orthorhombic InPb2I5 in Fmmm, neutral Pb-site vacancy, 32-atom supercell, referenced to the pure elements
functional: HSE06
remark: doubtful: it includes the strain energy of another functional's geometry
formation enthalpy: 3.22 eV

rhombohedral Pt3Ti2NiAl9 in R3
functional: EAM (force field)
maximum zone-centre vibrational frequency of the computational cell: 314.5 cm⁻¹

triclinic CaCu11Si in P-1, neutral Si antisite on the Cu site (next to 8 Cu and 2 Si), 26 atoms per supercell
functional: vdW-DF2
density of states within about 0.4 eV of the Fermi energy: 0.319 states/eV per atom

monoclinic RbNaZnS2 in C2/c, Ag at the Zn position, 1 in every 6 substituted
functional: MACE-MPA-0 (machine-learned potential)
substitution energy: 1.46 eV

triclinic Bi2Sb4STe8 in P1, As at the Bi position (next to 2 S and 4 Te), 1 in every 4 substituted
functional: PET-OMat-S+D3(BJ) (machine-learned potential)
substitution energy: 0.70 eV

rhombohedral Cr2TaNbC4 in R-3m, W at the Nb position, 1 in every 4 substituted
functional: OFR2
density of states within about 0.4 eV of the Fermi energy: 0.445 states/eV per atom
spin polarization around the Fermi energy: 25.58 %
largest atomic spin magnetic moment: 2.096 Bohr magnetons

cubic V3Ir in Fm-3m
functional: GAM
density of states within about 0.2 eV of the Fermi energy: 0.774 states/eV per atom
mean Fermi velocity ⟨vF⟩: 2.630 10⁵ m/s

Sr8TeSe5 in C2/m
functional: PET-OMAD-S (machine-learned potential)
V/N: 34.6 Å^3/atom

trigonal Ga7AlP4As4 in P3m1
functional: HSE06
calculated largest spacing between adjacent energy levels near the Fermi level: 1.785 eV
calculated E_gap (HOMO-LUMO): 1.785 eV

orthorhombic ZrTi2N4 in Cmcm, Ga at the Ti position, 1 in every 12 substituted
functional: r²SCAN
lattice constant a: 2.987 Å
cell parameter along the b axis: 9.798 Å
unit cell dimension c: 9.936 Å
average of the 6 shortest interatomic distances from the doping site: 2.098 Å
change in average atomic volume: 0.096 %

trigonal NbTi2C3(10-10) surface in P-3m1, thickness t = 10.7 Å
functional: HSE12
work function: 4.14 eV

tetragonal In3GaSb4 in P-4m2, neutral interstitial Sb, 32-atom supercell, referenced to the pure elements
functional: optB86b-vdW
remark: doubtful: it includes the strain energy of another functional's geometry
formation enthalpy: 1.81 eV

tetragonal Ag8Ga in I4/mmm
functional: PBEsol
E_form: -0.02 eV/atom

monoclinic Mn4FeNi5(100) surface in C2/m, thickness t = 11.5 Å
functional: PBEsol
magnetic moment per atom: 2.12 μB per atom

eta-Ti4Cu2O, Fe at the Ti position (6-fold site), 1 in every 16 substituted
functional: PBEsol
substitution energy: 0.72 eV

Rb2CaThSe4 in P2/m, neutral Se vacancy (next to 1 Ca and 2 Th), 32-atom cell
functional: SCAN0
calculated largest spacing between adjacent energy levels near the Fermi level: 2.301 eV
calculated E_gap (HOMO-LUMO): 1.382 eV

monoclinic In5GaP3As3 in Pm, Mg at the In position (site 2 of 5), 1 in every 10 substituted
functional: SevenNet-l3i5 (machine-learned potential)
substitution energy: -0.58 eV

Ir3Rh in P63/mmc, (0001) surface, 4.4 Å film
functional: HSE06
remark: doubtful: it includes the strain energy of another functional's geometry
surface energy γ: 2.43 J/m²

BaTeSe2 in P4mm, Y substituting for Ba, 1 in 8
functional: HSEsol
remark: doubtful: the average over energy may be far from the value at the Fermi level itself, and can even change the other way
density of states within about 0.4 eV of the Fermi energy: 0.168 states/eV per atom

orthorhombic copper germanium sulfide (Cu2GeS3) in Cmc2_1
functional: LDA
calculated largest spacing between adjacent energy levels near the Fermi level: 0.310 eV
calculated E_gap (HOMO-LUMO): 0.310 eV
experiment: Cu2GeS3 (Cc): band gap = 1.59 eV (exciton photoluminescence)

tetragonal LaAg2SnGe(100) surface in I4mm, thickness t = 8.8 Å
functional: PBEsol
surface energy γ: 1.17 J/m²

hexagonal Ca2Cu3Ge in P6_3/mmc, neutral Ge-site vacancy, 36-atom supercell, referenced to the pure elements
functional: HSE06
remark: doubtful: it includes the strain energy of another functional's geometry
formation enthalpy: 2.43 eV

trigonal CrFe3Sb4(10-10) surface in P-3m1, thickness t = 3.4 Å
functional: HSE06
remark: doubtful: it includes the strain energy of another functional's geometry
surface energy γ: 0.42 J/m²

monoclinic Ba6IrO2 in C2/m, La at the Ba position (next to 3 O), 1 in every 18 substituted
functional: HSE06
substitution energy: -0.77 eV